{"formula": "VAl2P3O12", "sg": "C2, #5", "xc": "PBE+U", "E_form [eV per atom]": -2.96}
{"formula": "Ca3AsSb", "sg": "Pm-3m, #221", "xc": "LDA+SOC", "volume [Å³/atom]": 30.8}
{"formula": "Cu3AuCl4", "sg": "I4/mmm, #139", "xc": "PET-OMat-S (machine-learned potential)", "remark": "without LO-TO splitting", "ω_max(Γ) [cm-1]": 236}
{"formula": "wurtzite GaAs", "sg": "P63mc", "case": "at 0.5 GPa", "xc": "DFT (PBE)", "dilatation ΔV/V [%]": -0.783}
{"formula": "K2Na3Ag3Se4", "sg": "Cm, #8", "case": "under biaxial strain of +2% in the (001) plane, other dimensions fixed", "xc": "DFT (PBE)", "computed Eg (direct) [eV]": 0.978}
{"formula": "InB2N3", "sg": "Fmm2, #42", "xc": "rVV10", "E_form [eV per atom]": -0.56}
{"formula": "6H-silicon carbide", "sg": "P6_3mc, #186", "case": "under biaxial strain of -1.6% in the (0001) plane", "xc": "DFT (PBE)", "ε⊥ (normal to the (0001) plane) [%]": 0.337}
{"formula": "GaAl3O6", "sg": "R3", "case": "-3% uniaxial strain along [0001]", "xc": "GW (G0W0@PBE)", "computed energy gap [eV]": 6.94, "observed": "GaAl3O6 (alloy, R-3c): band gap = 7.88 eV (film, XPS energy-loss onset)"}
{"formula": "ZrCuSiAs", "sg": "P4/nmm, #129", "case": "under biaxial strain of +2% in the (001) plane", "xc": "DFT (r2SCAN)", "electronic density of states near the Fermi level (within about 0.2 eV) [states/eV per atom]": 0.153, "energy difference ΔE with respect to the unstrained lattice [meV atom⁻¹]": 9.650, "half-trace of the in-plane stress tensor (compression negative) [GPa]": 4.738}
{"formula": "In2GaAl2P5", "sg": "R3m, #160", "case": "under biaxial strain of +0.5% in the (10-10) plane", "xc": "DFT (PBEsol)", "computed Eg (direct) [eV]": 1.009}
{"formula": "Cd2SeTe", "sg": "R3m, #160", "case": "under biaxial strain of +2% in the (0001) plane", "xc": "PBE0@PBE", "computed Eg (direct) [eV]": 1.580}
{"formula": "InAl3P2As2", "sg": "R3m, #160", "case": "pressure: 1 GPa", "xc": "DFT (PBEsol)", "effective mass of electrons [m_0]": 0.33}